cubic ordered Ga0.75Al0.25N in P-43m
functional: DFT-PBE
computed Eg^dir: 2.365 eV
lab value: Ga0.75Al0.25N (alloy, P63mc): band gap = 3.95 eV (film, 106 nm, 300 K, spectroscopic ellipsometry)

pyrochlore Sc2Si2O7 in Fd-3m, at 6 GPa
functional: DFT-PBEsol
computed Eg^dir: 3.942 eV

hexagonal ordered Hg0.5Zn0.5S in P6_3mc, +1.6% strain applied along the [11-20] axis
functional: HSE06@PBE
computed Eg^dir: 1.337 eV

rock-salt CuBr
functional: GW (G0W0 from PBE)
computed Eg^dir: 2.016 eV
lab value: CuBr (cubic, F-43m): band gap = 2.94 eV (293 K)

B6O in R-3m, +1.6% uniaxial strain along [1-100]
functional: BLYP
computed Eg^dir: 2.217 eV

GeBiSbTe4, ultrathin sheet, uniaxially strained by +3% along a shortest lattice vector, transverse dimensions unchanged
functional: HSE06@PBE
computed Eg^dir: 0.823 eV

monoclinic SnGeSi10 in Cm
functional: DFT-PBE
computed Eg^dir: 0.326 eV

tetragonal ordered Ge2.5Si0.5N4 in I-4
functional: DFT-PBEsol
computed Eg^dir: 2.261 eV

alpha-TeO2, -3.6% strain applied along the [110] axis
functional: DFT-PBE
computed Eg^dir: 2.700 eV
lab value: unstrained TeO2 (alpha-TeO2 (paratellurite), P41212): smallest direct gap = 3.79 eV (powder, diffuse reflectance spectroscopy)

SnSSe, ultrathin sheet
functional: HSE06@PBE
computed Eg^dir: 2.162 eV

orthorhombic lead hafnium titanium oxide (Pb3HfTi2O9) in Pmm2
functional: SCAN
computed Eg^dir: 2.615 eV

wurtzite MgSe in P63mc
functional: GW (G0W0 from PBE)
computed Eg^dir: 4.047 eV
lab value: MgSe (zincblende, F-43m): band gap = 4.0 eV